Task: estimate the r2SCAN meta-GGA result for Ag$_2$CoV$_2$Se$_6$ (#12).
Answer: on-site magnetic moment m_Co 0.18 μB and on-site magnetic moment m_V 1.53 μB

Task: estimate the r²SCAN+rVV10 result for C$_{12}$H$_{24}$B$_2$F$_8$GdNa$_5$O$_{21}$ (#155).
Answer: on-site magnetic moment m_Gd 6.89 μB

Q: What does r2SCAN meta-GGA give for Y$_8$Ni$_2$Pd (#12)?
A: The on-site magnetic moment m_Pd is 0.04 μB.

Q: What does r²SCAN+U give for Na2LiNpBr6 (R3)?
A: The on-site magnetic moment m_Np is 3.77 μB.

As measured, CrSiTe3 (R-3) has an ordered moment of 2.86 μB (layered rhombohedral, single crystal, for Cr, 2 K, dc magnetization).
Task: estimate the r²SCAN+rVV10 result for chromium silicon telluride (#148).
Answer: on-site magnetic moment m_Cr 3.20 μB and on-site magnetic moment m_Te -0.08 μB

Q: What does r2SCAN meta-GGA give for FeNiPtCu (I-4m2)?
A: The on-site magnetic moment m_Fe is 3.30 μB, the on-site magnetic moment m_Ni is 0.71 μB, the on-site magnetic moment m_Pt is 0.33 μB and the on-site magnetic moment m_Cu is 0.05 μB.

Task: estimate the r²SCAN+U result for CuMn$_2$O$_5$ (#9).
Answer: on-site magnetic moment m_Cu -0.70 μB

Q: What does r2SCAN meta-GGA give for Sc$_3$ZrCo$_4$ (#123)?
A: The on-site magnetic moment m_Zr is -0.37 μB and the on-site magnetic moment m_Co is 1.20 μB.

Task: estimate the r2SCAN meta-GGA result for MnNi$_6$Ir (#123).
Answer: on-site magnetic moment m_Mn 3.71 μB and on-site magnetic moment m_Ir 1.04 μB

Task: estimate the r2SCAN meta-GGA result for Ta$_2$Ni$_3$Al (#194).
Answer: on-site magnetic moment m_Ta 0.45 μB and on-site magnetic moment m_Ni 0.39 μB

Task: estimate the r²SCAN+rVV10 result for Tl$_3$U$_3$PuTe$_8$ (#166).
Answer: on-site magnetic moment m_U 2.56 μB and on-site magnetic moment m_Pu 5.00 μB

Q: What does r²SCAN+U+rVV10 give for MnBr$_4$ (#15)?
A: The on-site magnetic moment m_Mn is 3.67 μB.

Task: estimate the r2SCAN meta-GGA result for K$_2$MgZn$_3$F$_{12}$ (#166).
Answer: on-site magnetic moment m_Zn 0.23 μB

Q: What does r2SCAN meta-GGA give for Ce3InC (Pm-3m)?
A: The on-site magnetic moment m_Ce is 0.74 μB, the on-site magnetic moment m_In is -0.13 μB and the on-site magnetic moment m_C is -0.12 μB.

Task: estimate the r2SCAN meta-GGA result for Fe3Co2Pt4 (C2/m).
Answer: on-site magnetic moment m_Co 2.06 μB

Task: estimate the r²SCAN+U result for double perovskite Sr$_2$NiReO$_6$.
Answer: on-site magnetic moment m_Ni 1.73 μB and on-site magnetic moment m_Re 0.47 μB

Q: What does r2SCAN meta-GGA give for CrFe7 (Fm-3m)?
A: The on-site magnetic moment m_Cr is -3.08 μB.

Task: estimate the r2SCAN meta-GGA result for Sc$_6$AlSb$_2$ (#189).
Answer: on-site magnetic moment m_Al -0.07 μB

Q: What does r²SCAN+rVV10 give for Mn2Te3Se (Pm)?
A: The on-site magnetic moment m_Se is -0.14 μB.

Task: estimate the r²SCAN+U result for Cs$_4$PuCl$_6$ (#64).
Answer: on-site magnetic moment m_Pu 5.50 μB

Q: What does r²SCAN+U give for Li$_3$PuCl$_7$ (#8)?
A: The on-site magnetic moment m_Pu is 3.87 μB.

Task: estimate the r²SCAN+U+rVV10 result for CsCdMnCl$_6$ (#5).
Answer: on-site magnetic moment m_Mn 3.78 μB

Task: estimate the r²SCAN+U result for Li$_4$VF$_7$ (#216).
Answer: on-site magnetic moment m_V 1.56 μB

Task: estimate the r²SCAN+U result for TlMn$_3$(CO$_3$)$_4$ (#155).
Answer: on-site magnetic moment m_Tl -0.20 μB and on-site magnetic moment m_Mn 4.20 μB

Q: What does r2SCAN meta-GGA give for MnPd14Sn (P4/mmm)?
A: The on-site magnetic moment m_Mn is 4.24 μB.

Q: What does r²SCAN+U give for Ac$_2$FeNpO$_8$ (#2)?
A: The on-site magnetic moment m_Fe is 2.56 μB.

Task: estimate the r2SCAN meta-GGA result for Ni$_4$RhCu$_3$ (#13).
Answer: on-site magnetic moment m_Rh 0.50 μB

Q: What does r²SCAN+U give for SrMn$_7$O$_{12}$ (#204)?
A: The on-site magnetic moment m_O is -0.04 μB.

Q: What does r2SCAN meta-GGA give for Li₄Ce₃USe₈ (R3̄m)?
A: The on-site magnetic moment m_Ce is 1.03 μB and the on-site magnetic moment m_U is 2.62 μB.

Task: estimate the r2SCAN meta-GGA result for NaRhF₆ (C2/m).
Answer: on-site magnetic moment m_Rh 1.01 μB

Task: estimate the r²SCAN+rVV10 result for CsRb₂CeI₈ (P2/m).
Answer: on-site magnetic moment m_Ce 0.18 μB

Q: What does r²SCAN+rVV10 give for Rb$_3$UNp$_2$Se$_6$ (#12)?
A: The on-site magnetic moment m_U is 2.64 μB and the on-site magnetic moment m_Np is 3.78 μB.